## Mg₂RhBiO₆ (space group R3, #146), Ti(Rh), 1 in 4
hybrid DFT (HSE06) results
calculated widest gap near the Fermi level: 1.632 eV
calculated gap between filled and empty levels: 0.000 eV

## delafossite ScCuO₂ (space group R3̄m, #166), Au(Cu), 25% Au
hybrid DFT (HSE06) results
calculated widest gap near the Fermi level: 3.359 eV
calculated gap between filled and empty levels: 3.359 eV
experiment: undoped ScCuO2 (3-layer polytype, R-3m): optical gap = 3.88 eV (powder, UV-vis absorption spectra)

## Ga3AlP2Sb2 (space group C2), neutral Ga-on-Sb antisite, 32-atom cell
DD-PBE0 results
remark: doubtful: the moment doesn't fit the electron count, so bands are partly filled on this k-mesh
calculated widest gap near the Fermi level: 0.668 eV
calculated gap between filled and empty levels: 0.000 eV
net spin moment of the cell: 1.5 μB
largest spin moment on one atom: 0.214 μB

## 2H-GaP, Bi(Ga), 6.25% Bi
r²SCANh results
calculated widest gap near the Fermi level: 1.306 eV
calculated gap between filled and empty levels: 1.306 eV
experiment: GaP (P63mc): band gap = 2.19 eV (nanostructure, film, 10 K, photoluminescence excitation)